| Crystal | Symmetry | Case | Method | Remark | Computed bandgap [eV] | experiment |
|---|---|---|---|---|---|---|
| TaAl5 | P4/mmm | - | HSE06 | - | 0.00 | - |
| Ga5N4As | Imm2 | - | TASK | - | 0.00 | - |
| AlB2-type MgB2 | P6/mmm | - | HISS | - | 0.00 | band gap 0 eV (a metal, no gap) |
| RbBiS2 | R3m | - | optB88-vdW | - | 1.37 | RbBiS2 (R-3m): band gap 1.36 eV (300 K, thermal gap) |
| ordered Ba1.5Sr0.5HfS4 | C2 | - | HSE06 | - | 3.93 | - |
| MgAl2O4 spinel | Fd-3m | -3% uniaxial strain along [111] | HSEsol | - | 7.07 | - |
| LiGaSeS | I212121 | (001) biaxial strain, ε∥ = +1.5%, ε⊥ = 0 | GW (G₀W₀@HSE06) | - | 4.37 | - |
| BeZnSe2 | Pna21 | under an applied pressure of 1.5 GPa | B1WC | - | 3.65 | - |
| GaAl2BAs4 | Amm2 | - | B1WC | - | 1.21 | - |
| ordered Cs2Te0.5Se0.5 | P4/mmm | - | HSE06 | - | 2.55 | - |
| Cu3Au2Sn | C2/m | - | HSE06 | - | 0.00 | - |
| Hf5Cd | P4/mmm | - | HSE06 | - | 0.00 | - |
| ordered NbMo0.5W0.5 | Imm2 | - | HSE06 | - | 0.00 | - |
| Ga2SeS | R3m | - | DD-RSH-CAM | - | 2.24 | - |
| Ti3NbC4 | R-3m | - | HSE06 | - | 0.00 | - |
| ordered Hf0.5Zr0.5Li | P4mm | lattice fixed to that of HfZrAg2 | PBEsol | - | 0.00 | - |
| Pb3Si2 | R-3m | lattice fixed to that of Sn3Si2 | HSE06 | - | 0.00 | - |
| SrLi2SiTe4 | I-42m | (001) biaxial strain, ε∥ = +2.4%, ε⊥ = 0 | HSE06 | - | 1.41 | - |
| MgZnPt2O6 | R3 | - | HSE06 | - | 2.66 | - |
| Ga2Al2N3As | Cm | - | PBEsol | - | 0.00 | - |
| ordered Hf0.5Zr0.5TiNbN3 | Amm2 | - | HSE12s | - | 0.00 | - |
| BaSrNCl | R3m | - | r2SCAN | - | 1.82 | - |
| BaPt3P | P4mm | - | HSE06 | doubtful: it relaxed to a cell whose proportions differ from the given one's by over 8% | 0.00 | - |
| Hg2Zn4S3Se3 | P3m1 | uniaxial [0001] strain of -2% | vdW-DF3-opt2 | - | 0.38 | - |